Simulation summary

Cs2AgGaCl6 (P-3m1, trigonal), (11-20)-oriented surface, d_slab = 7.4 Å by DFT-PBE => electron affinity 3.11 eV
SnBiSbTe4, ultrathin sheet by DFT-HSE06 (remark: doubtful) => electron affinity 4.31 eV
ordered Ge1.5Si1.5C (R3m, rhombohedral) by DFT (LDA) => density of states within about 0.4 eV of the Fermi level 0.169 states/eV per atom
Sn3Ge3Se3Te2S (Amm2) by DFT-PBE (remark: doubtful: it includes the strain energy of another functional's geometry) => energy of mixing from SnGeSeTe and SnGeSeS in the Amm2 structure 10.63 meV/atom
rhombohedral CrCl3 (R-3) by rVV10 => largest spin moment on one atom 2.584 μB; vs measured: ordered moment = 2.86 μB (for Cr, at 5.5 K, by neutron diffraction, on a single crystal)
ZrMoN2 (P-6m2, hexagonal), (11-20)-oriented surface, d_slab = 4.4 Å by DFT-PBEsol => surface energy 2.48 J/m²
ordered HfSn0.5Si0.25Ge0.25O4 (P-4m2, tetragonal) by mBJ => electron effective mass 0.60 electron masses
FeCu3 (P4/mmm) by DFT-PBE => lowest optical phonon at the zone centre (negative if imaginary) 124.3 cm⁻¹
SiSn (F-43m) by DFT-PBE (remark: doubtful: it includes the strain energy of another functional's geometry) => formation energy 0.15 eV per atom
dhcp aluminum (P63/mmc, hexagonal), (0001)-oriented surface, d_slab = 7.1 Å by DFT (LDA) => work function 4.12 eV; vs measured: Al (Fm-3m): work function = 4.08 eV (approximate, electrode metal)
SnSi2 (I41/amd) by DFT (LDA) => density of states within about 0.2 eV of the Fermi level 0.329 states/eV per atom
InScAl2O6 (P21/c, monoclinic), (001)-oriented surface, d_slab = 7.7 Å by PBEsol0 => electron affinity 3.95 eV
Cd2HgS2Se (P3m1), (11-20) surface, 6.4 Å film by WC (remark: doubtful: it includes the strain energy of another functional's geometry) => surface energy 0.34 J/m²
CoNi4Al5 (P4/mmm, tetragonal) by MEAM (force field) => shear modulus (Hill average) 78.26 GPa, Young's modulus (Hill average) 201.5 GPa, elastic constant C11 232.4 GPa, elastic constant C12 81.01 GPa, elastic constant C13 149.8 GPa, elastic constant C33 208.7 GPa
ZnScGaO4 (Imma, orthorhombic) by DFT-PBEsol (remark: doubtful: it includes the strain energy of another functional's geometry) => energy of mixing from ZnGa2O4 and ZnSc2O4 in the Fd-3m structure 33.88 meV/atom
face-centered cubic gold, (111)-oriented surface, d_slab = 14.5 Å by PBE+D3(BJ) => density of states within about 0.2 eV of the Fermi level 0.300 states/eV per atom
Pd2Au3Ag (C2/m), (100) surface, 9.3 Å film by DFT-r2SCAN => density of states within about 0.2 eV of the Fermi level 0.335 states/eV per atom
hafnium oxide (Pbca, orthorhombic) by PBE0@PBE => computed band gap 6.57 eV; vs measured: HfO2 (monoclinic, P21/c): band gap = 5.7 eV
Ga6TeSe5, ultrathin sheet by DFT-PBE (remark: doubtful) => ionization energy 5.49 eV
gamma-gallium selenide, ultrathin sheet, 4-layer by DFT-PBE => computed smallest direct gap 1.151 eV; vs measured: GaSe (R3m): band gap = 3.0 eV (film, doped, 2 layers, 77 K, Scanning tunnelling spectroscopy)
In2AlP2Sb (P-3m1, trigonal), (11-20)-oriented surface, d_slab = 7.6 Å by DFT-PBEsol => surface energy 0.48 J/m²
Al2PAs (R3m) by HSE03 => computed smallest direct gap 2.818 eV
PbSi4Ge5 (Cm, monoclinic), neutral Pb_Si defect (site 4 of 4), 30-atom simulation cell by DFT (LDA) => density of states within about 0.4 eV of the Fermi level 0.123 states/eV per atom
Ti2NCl (P-6m2, hexagonal) by PET-OMAD-S (machine-learned potential) (remark: without LO-TO splitting) => highest zone-center phonon 484 cm⁻¹
ordered AlP0.2As0.8 (R3m, rhombohedral), (11-20)-oriented surface, d_slab = 8.0 Å by DFT-r2SCAN => ionization energy 5.72 eV
zirconia, film, in (100) orientation,, slab thickness of about 8 Å by PBE0@PBE => computed smallest direct gap 6.265 eV
fcc zinc by MACE-MPA-0 (machine-learned potential) => elastic constant C11 93.47 GPa, elastic constant C12 47.18 GPa, elastic constant C44 -1.84 GPa
Na2CaOF2 (P4/mmm, tetragonal) by PBE0 => computed widest gap near the Fermi level 4.367 eV, computed gap between filled and empty levels 4.367 eV
Si5C (I-4m2, tetragonal), neutral V_C defect, 30-atom simulation cell, Si-rich chemical potentials by DFT (LDA) (remark: doubtful: it includes the strain energy of another functional's geometry) => formation energy 2.04 eV
Pd2IrNiSi8 (P2/m) by DFT-PBEsol => formation energy -0.41 eV per atom
face-centered cubic rhodium, (110)-oriented surface, d_slab = 10.7 Å by DFT-PBEsol => density of states within about 0.2 eV of the Fermi level 1.570 states/eV per atom
NiAs-type palladium monotelluride by DFT-r2SCAN => lattice constant a 4.182 Å, lattice constant c 5.744 Å; vs measured: a = 4.135, c = 5.674 Å (NiAs type)